When Ga2Al3As5 (Cm, monoclinic) is calculated with DFT (LDA), the hole mass (harmonic mean over directions) is 0.175 m_e.
We ran MS-PBEl on FeMn2CoAl2 (I4/mmm, tetragonal) (remark: doubtful: it includes the strain energy of another functional's geometry) and found that its energy of mixing from FeCo3Al2 and FeMn3Al2 in the P4/mmm structure is 82.75 meV/atom.
We ran SOGGA11 on TiAuIn2 (P4/mmm, tetragonal) and found that its calculated band gap is 0.00 eV.
When Sr2MgZn (R3m, rhombohedral) is calculated with PET-OMat-S (machine-learned potential), the elastic constant C44 is 9.37 GPa, the Poisson's ratio (Hill average) is 0.274, the longitudinal speed of sound in a polycrystal is 3.160 km/s, the transverse speed of sound in a polycrystal is 1.764 km/s and the elastic Debye temperature is 173.0 K.
When Cd2HgS2Te (Imm2) (+1.5% biaxial strain in the (010) plane) is calculated with Stillinger-Weber (force field), the energy relative to the unstrained cell is 3.683 meV/atom and the mean in-plane stress, positive in tension is 1.406 GPa.
We ran PET-MAD-S 1.6 (machine-learned potential) on BaMg2Ag2 (I4/mmm, tetragonal) (remark: without LO-TO splitting) and found that its highest zone-center phonon frequency is 225 cm⁻¹.
When CsTlSnF6 (P312) is calculated with HSE06+BSE, the binding energy of the lowest direct exciton is 2.047 eV, the energy of the lowest bright exciton is 4.057 eV and the refractive index at 589 nm with excitons is 1.657.
We ran hybrid DFT (HSE06) on RbK3Na2As2 (P3m1, trigonal) (-2% uniaxial strain parallel to [11-20]) (remark: without LO-TO splitting) and found that its highest zone-center phonon frequency is 170 cm⁻¹.
Experiment gives CsIO3 (R3m) a volume of 20.37 Å³/atom (296 K, diffraction). We ran hybrid DFT (HSE06) on CsIO3 (R3m) and found that its volume is 21.1 Å³ per atom.
We ran HSE12s on HfPdCuSn (F-43m) and found that its calculated band gap is 0.00 eV.
We ran r2SCAN+SOC on La3Y3MgIn2Al3 (Imm2, orthorhombic) and found that its density of states within about 0.4 eV of the Fermi level is 0.515 states/eV per atom and its energy of mixing from LaYInAl and LaYMgAl in the F-43m structure is -5.517 meV/atom.
We ran PET-OMat-S (machine-learned potential) on Be4Se3O (P-43m, cubic) and found that its volume is 14.3 Å³ per atom.
When Ba2In (I4/mcm, tetragonal) is calculated with PET-MAD-S 1.6 (machine-learned potential), the lowest optical phonon at the zone centre (negative if imaginary) is -58.62 cm⁻¹.
When Ge3Sn (P-4m2) is calculated with PET-OMAD-S (machine-learned potential), the volume is 25.6 Å³ per atom.
Experimentally, unstrained CoSi2 (Fm-3m) has a volume of 12.87 Å³/atom (diffraction). We ran CHGNet 0.3.0 (machine-learned potential) on CaF2-type cobalt disilicide ((110) biaxial strain, ε = +1%) and found that its volume is 12.9 Å³ per atom.
We ran DFT (r2SCAN) on PdAu2Sn4 (R-3m, rhombohedral) (+1% uniaxial strain parallel to [0001]) and found that its mean transverse strain is -0.351 %.
When Ti2WNi (Fm-3m, cubic) is calculated with MACE-MPA-0 (machine-learned potential), the longitudinal speed of sound in a polycrystal is 5.199 km/s, the transverse speed of sound in a polycrystal is 2.518 km/s and the elastic Debye temperature is 343.9 K.
We ran hybrid DFT (HSE06) on Ta3W5 (Pmm2) and found that its calculated band gap is 0.00 eV.
We ran DFT-PBEsol on BaAu2BP (I4mm) and found that its volume is 22.0 Å³ per atom.
When Ru2CuAg (Pmmm, orthorhombic) (using the Ru2IrAg cell parameters) is calculated with DFT (LDA), the calculated band gap is 0.00 eV.
We ran HSEsol on Sr2NbO4 (I4/mmm, tetragonal) (-1% uniaxial strain parallel to [110]) and found that its density of states within about 0.2 eV of the Fermi level is 0.274 states/eV per atom, its energy relative to the unstrained cell is 0.533 meV/atom and its uniaxial stress, positive in tension is -1.200 GPa.
When Zr3MoIn2C2 (P3m1, trigonal) is calculated with PET-MAD-S 1.6 (machine-learned potential), the lowest optical phonon at the zone centre (negative if imaginary) is 57.18 cm⁻¹.
We ran DFT-PBEsol on InGa3S4 (Pm, monoclinic) and found that its transverse speed of sound in a polycrystal is 2.335 km/s and its elastic Debye temperature is 279.2 K.
We ran r2SCAN+SOC on Ta2VC3 (P4/nmm, tetragonal) and found that its density of states within about 0.4 eV of the Fermi level is 0.406 states/eV per atom.